| Compound | Symmetry | Case | experiment | Functional | Remark | Result |
|---|---|---|---|---|---|---|
| titanium monoxide | #189 | - | - | HISS | - | density of states within about 0.2 eV of the Fermi level 0.051 states/eV per atom |
| Sb4Se3 | #166 | - | - | r²SCAN+D3(BJ) | - | lattice constant a 4.118 Å; lattice constant c 81.07 Å; density 6.059 g/cm³; mean distance to the nearest neighbour 2.849 Å |
| WMnNiAl | F-43m | +3% shear strain between [001] and [110] | - | PBEsol | without LO-TO splitting | highest zone-center phonon frequency 347 cm-1 |
| Cu2HgSnS2Se2 | #42 | - | - | MACE-MPA-0 (machine-learned potential) | - | volume 23.7 Å³/atom |
| ZnPt2In | #63 | - | - | SevenNet-0 (machine-learned potential) | - | volume 16.5 Å³/atom |
| AuCuSb | #216 | cell parameters taken from AuSnSb | - | PBEsol | - | lowest optical phonon at the zone centre (negative if imaginary) -54.91 cm⁻¹ |
| MgSnBi2 | #122 | - | - | PBEsol | - | shear modulus (Hill average) 10.64 GPa; Young's modulus (Hill average) 28.86 GPa; elastic constant C11 42.11 GPa; elastic constant C12 29.28 GPa; elastic constant C13 28.85 GPa; elastic constant C33 43.40 GPa |
| Ge9C | #160 | - | - | SevenNet-l3i5 (machine-learned potential) | - | volume 21.4 Å³/atom |
| InCuSb | #216 | - | - | PET-OMat-S (machine-learned potential) | - | longitudinal speed of sound in a polycrystal 3.119 km/s; transverse speed of sound in a polycrystal 0.985 km/s; elastic Debye temperature 117.6 K |
| Fe3Ge | #225 | - | Fe3Ge (Pm-3m): ordered moment = 2.2 μB (for Fe, magnetization and Mossbauer spectroscopy) | r²SCAN+rVV10 | - | density of states within about 0.2 eV of the Fermi level 0.788 states/eV per atom; mean Fermi velocity 3.570 10⁵ m/s; spin polarisation near the Fermi level -51.56 %; largest spin moment on one atom 2.659 μB |
| ScInN2 | #141 | - | - | PET-OMAD-S (machine-learned potential) | - | shear modulus (Hill average) 108.7 GPa; Young's modulus (Hill average) 271.2 GPa; elastic constant C11 292.0 GPa; elastic constant C12 104.8 GPa; elastic constant C13 127.3 GPa; elastic constant C33 312.1 GPa |
| Pd9InSb2 | P-3m1 | +6.75% shear strain between [0001] and [1-100] | - | r2SCAN | without LO-TO splitting | highest zone-center phonon frequency 207 cm-1 |
| CsRbLi2S2 | #99 | - | - | LDA | - | hole mass (harmonic mean over directions) 1.030 m_e |
| BiSb3Te6 | #6 | - | - | MACE-MPA-0+D3(BJ) (machine-learned potential) | - | formation energy -0.17 eV/atom |
| HgGeCl6 | #148 | - | - | PBEsol | doubtful: two programs disagree under PBEsol | transverse speed of sound in a polycrystal 1.115 km/s; elastic Debye temperature 131.7 K |
| CsKNa2Te2 | #99 | - | - | r2SCAN | - | formation energy -1.21 eV/atom |